crystal	symmetry	system	observed	method	remark	result
La4Mg3Ga	R-3m	pressure: 3 GPa	-	r²SCAN	-	lowest optical phonon frequency at Γ (imaginary shown as negative) 67.59 cm-1
LaSc3S4	Pm-3m	+1.5% biaxial strain in the (001) plane	-	GGA-PBEsol	-	lowest optical phonon frequency at Γ (imaginary shown as negative) 88.24 cm-1
KSrRhF6	P312	-	-	HSE	-	calculated E_gap 4.55 eV
NaAlP2Se3S3	P1	-	-	r2SCAN+D3(BJ)	-	effective mass of electrons 0.45 m_0
Cu2AgZn	Pm	-	-	GGA-PBEsol	-	lowest optical phonon frequency at Γ (imaginary shown as negative) 94.41 cm-1; λ_ep 0.215; electronic mean free path at T = 300 K 24.07 nm
Ta2AuMg	P4/mmm	-	-	rSCAN	-	N(E) within ~0.2 eV of E_F 0.669 states/eV per atom; Fermi-surface average of v_F 4.947 10⁵ m/s
1T-manganese diselenide	-	under biaxial strain of +1.5% in the (0001) plane	-	rVV10	-	calculated E_gap 0.00 eV
MoCo2	Immm	under biaxial strain of +3% in the (001) plane	-	GGA-PBEsol	-	magnetic moment per atom 0.42 μB/atom
zinc-blende magnesium telluride	-	-	-	PBEsol on HSE06 bands + SOC	doubtful	isotropically averaged electron mobility μ_e at 300 K 437.0 cm²/Vs; electron mobility along the stress direction at 300 K 437.0 cm²/Vs; μ_n (⊥ stress, avg., 300 K) 437.0 cm²/Vs; p-type carrier mobility at 300 K (orientational average) 30.88 cm²/Vs; hole mobility along the stress direction at 300 K 30.88 cm²/Vs; μ_p (⊥ stress, avg., 300 K) 30.88 cm²/Vs
TiNbAl	P63/mmc	+2.4% shear strain between [11-20] and [1-100]	-	HSE	without LO-TO splitting	highest-frequency Γ mode without LO–TO splitting 367 cm-1
Zn3Ir	I4/mmm	-	-	WC	-	N(E) within ~0.2 eV of E_F 0.319 states/eV per atom; Fermi-surface average of v_F 6.587 10⁵ m/s
AuZn3	Pm-3m	-	-	HSE	without LO-TO splitting	highest-frequency Γ mode without LO–TO splitting 173 cm-1
palmierite-type strontium orthovanadate	-	-	-	revPBE0	-	maximum zone-centre vibrational frequency of the computational cell 920.0 cm-1
InAl3N2As2	Cm	in the GaAl3N2As2 lattice	-	GGA-PBEsol	without LO-TO splitting	highest-frequency Γ mode without LO–TO splitting 649 cm-1
AlSnO3	P-31m	-	-	GGA-PBEsol	-	effective mass of electrons 0.31 m_0
B3N2As	C222	-	-	GW (G0W0 from r2SCAN)	-	calculated E_gap 1.75 eV
MnHfF6	Fm-3m	-	-	HSE	-	largest atomic spin magnetic moment 4.491 μB
LiAgSe	F-43m	-	-	HSE	-	E_f -0.79 eV per atom
Cu3PtCd8	Pm-3m	-	-	PET-OMAD-S (machine-learned potential)	-	v_t (polycrystal) 1.307 km s⁻¹; Debye temperature derived from elastic moduli 162.4 K
Lu2S	P4/nmm	-	-	GGA-PBEsol	without LO-TO splitting	highest-frequency Γ mode without LO–TO splitting 312 cm-1
CrNi2Ag	P4/mmm	pressure: 5 GPa	-	MACE-MPA-0 (machine-learned potential)	-	lowest optical phonon frequency at Γ (imaginary shown as negative) 98.23 cm-1
CaLaCdCu	F-43m	-	-	PET-OMAD-S (machine-learned potential)	-	bulk modulus K 49 GPa
Na4AuI2Cl	P2/m	-	-	r²SCAN	-	avg. NN distance at the Na site (6 neighbors) 3.075 Å
CaAg3Ga2	Cmmm	-	-	DFT-LDA	-	volume per atom 18.2 A^3/atom
Ba6S5Te	C2/m	-	-	AM05	-	calculated E_gap 1.91 eV
Ta2W2CN3	Pm	-	-	GGA-PBEsol	-	bulk modulus K 382 GPa
Ca4LaYSe6	C2/m	-	-	N12	-	volume per atom 25.1 A^3/atom
BeMn3S4	Cm	-	-	HSE	-	volume per atom 20.1 A^3/atom
Mg3Hf4Zr2	P-1	pressure: 4 GPa	-	r²SCAN	-	lowest optical phonon frequency at Γ (imaginary shown as negative) 82.32 cm-1
BaAg2Sn2	I4/mmm	under biaxial strain of +0.75% in the (100) plane	unstrained BaAg2Sn2 (I4/mmm): volume 26.26 Å³/atom (diffraction)	optB88-vdW	-	volume per atom 28.8 A^3/atom
3R-molybdenum diselenide	-	uniaxially strained by -1.6% along [0001]	-	GFN1-xTB (tight binding)	doubtful: it relaxed to a cell whose proportions differ from the given one's by over 8%	volume per atom 19.9 A^3/atom
FrNa2AsS4	I-42m	under biaxial strain of +1.5% in the (100) plane	-	r2SCANh	-	calculated lowest direct band-gap energy E_dir 3.224 eV